{"compound": "cubic Sn3As4", "space_group": "P-43m", "method": "DFT-LDA", "volume per atom [A^3/atom]": 26.2}
{"compound": "cubic CoFe", "space_group": "Pm-3m", "measured": "volume 11.66 Å³/atom (diffraction)", "method": "GGA-PBEsol", "volume per atom [A^3/atom]": 10.9}
{"compound": "tetragonal CdHgTe2", "space_group": "P4/mmm", "system": "[001] axis strained uniaxially by -0.75%", "method": "PET-OMat-S (machine-learned potential)", "volume per atom [A^3/atom]": 28.8}
{"compound": "InGa2N3", "space_group": "Cm", "method": "GGA-PBEsol", "volume per atom [A^3/atom]": 12.7}
{"compound": "orthorhombic SiO2", "space_group": "Cmcm", "system": "(100)-plane biaxial strain: -0.5%", "measured": "unstrained SiO2 (P3221): volume 12.56 Å³/atom (diffraction)", "method": "PET-OMAD-S (machine-learned potential)", "volume per atom [A^3/atom]": 18.9}
{"compound": "rhombohedral CuSbC2O6", "space_group": "R-3", "system": "under 3 GPa", "method": "PET-MAD-S 1.6 (machine-learned potential)", "volume per atom [A^3/atom]": 10.9}
{"compound": "tetragonal WMoO6", "space_group": "P4mm", "method": "DFT-LDA", "volume per atom [A^3/atom]": 13.6}
{"compound": "monoclinic Ge3Si3N8", "space_group": "C2", "method": "GGA-PBEsol", "volume per atom [A^3/atom]": 10.4}
{"compound": "InGa2As3", "space_group": "P3m1", "method": "r2SCAN+rVV10", "volume per atom [A^3/atom]": 24.4}
{"compound": "monoclinic SrMg2Al2", "space_group": "Cm", "method": "PET-OMat-S (machine-learned potential)", "volume per atom [A^3/atom]": 26.0}
{"compound": "B2 CsH", "measured": "CsH (Fm-3m): volume 32.40 Å³/atom (diffraction)", "method": "GGA-PBE", "volume per atom [A^3/atom]": 28.7}
{"compound": "monoclinic Hf2Pt2S7Se", "space_group": "Cm", "method": "PET-OMat-S (machine-learned potential)", "volume per atom [A^3/atom]": 21.8}
{"compound": "orthorhombic TaCoCu", "space_group": "Imma", "method": "EAM (force field)", "volume per atom [A^3/atom]": 13.2}
{"compound": "monoclinic SnSi3O8", "space_group": "C2/m", "method": "revTPSS", "volume per atom [A^3/atom]": 8.9}
{"compound": "CsMgF3", "space_group": "Pm-3m", "system": "+0.8% biaxial strain in the (001) plane", "method": "GGA-PBEsol", "volume per atom [A^3/atom]": 14.7}
{"compound": "Cs2AgTaS4", "space_group": "Fddd", "measured": "volume 32.40 Å³/atom (diffraction)", "method": "MACE-MPA-0 (machine-learned potential)", "volume per atom [A^3/atom]": 34.5}
{"compound": "tetragonal YBiO4", "space_group": "I4_1/amd", "method": "MACE-MPA-0 (machine-learned potential)", "volume per atom [A^3/atom]": 16.2}
{"compound": "monoclinic NbSb2", "space_group": "C2/m", "system": "(010)-plane biaxial strain: +1.6%", "measured": "unstrained NbSb2 (C2/m): volume 22.25 Å³/atom (130 K, diffraction)", "method": "r²SCAN", "volume per atom [A^3/atom]": 23.4}
{"compound": "tetragonal BaPbHf2O6", "space_group": "P4/mmm", "system": "(001)-plane biaxial strain: +1.6%", "method": "GGA-PBEsol", "volume per atom [A^3/atom]": 14.4}
{"compound": "trigonal NiPtAsI", "space_group": "P3m1", "system": "under 2 GPa", "method": "GGA-PBE", "volume per atom [A^3/atom]": 19.6}
{"compound": "monoclinic La2OSe2", "space_group": "P2_1/c", "method": "PET-MAD-S 1.6 (machine-learned potential)", "volume per atom [A^3/atom]": 24.6}
{"compound": "trigonal Al3B5As8", "space_group": "P3m1", "method": "r2SCAN+D3(BJ)", "volume per atom [A^3/atom]": 16.7}
{"compound": "tetragonal AlScN2", "space_group": "P4/mmm", "method": "RPBE", "volume per atom [A^3/atom]": 10.4}
{"compound": "Cd5S3Se2", "space_group": "R3m", "system": "+2% biaxial strain in the (0001) plane", "method": "r²SCAN", "volume per atom [A^3/atom]": 27.3}
{"compound": "rhombohedral Pt3Se4S2", "space_group": "R3", "method": "PBE+D3(BJ)", "volume per atom [A^3/atom]": 19.0}
{"compound": "orthorhombic Ga4AsSb3", "space_group": "Pmm2", "method": "r²SCAN", "volume per atom [A^3/atom]": 27.2}
{"compound": "hexagonal AuC6", "space_group": "P6/mmm", "method": "optB88-vdW", "remark": "doubtful: it relaxed to a cell whose proportions differ from the given one's by over 8%", "volume per atom [A^3/atom]": 13.6}
{"compound": "cubic perovskite BaTiO3", "system": "(001)-plane biaxial strain: +2%", "measured": "unstrained BaTiO3 (Pm-3m): volume 12.86 Å³/atom (diffraction)", "method": "rigid-ion Morse (force field)", "volume per atom [A^3/atom]": 13.1}
{"compound": "monoclinic InAlGa2As2Sb2", "space_group": "Pm", "method": "GGA-PBEsol", "volume per atom [A^3/atom]": 27.0}
{"compound": "CuPt-ordered InGaSb2", "space_group": "R3m", "method": "PET-OMat-S (machine-learned potential)", "volume per atom [A^3/atom]": 33.3}
{"compound": "Pt2Ni2SiGe3", "space_group": "Pm", "system": "+1.5% biaxial strain in the (001) plane", "method": "PET-OMat-S (machine-learned potential)", "volume per atom [A^3/atom]": 15.1}
{"compound": "tetragonal Li2MnCoP2", "space_group": "P-4m2", "system": "(001)-plane biaxial strain: +0.5%", "method": "GGA-PBEsol", "volume per atom [A^3/atom]": 13.3}